First-principles data

In experiments on unstrained TiCr2 (P63/mmc), the volume is 14.05 Å³/atom (diffraction).
Task: estimate the r2SCAN result for cubic Laves phase TiCr2 (-1.5% biaxial strain in the (001) plane).
Answer: cell volume per atom 13.1 A^3/atom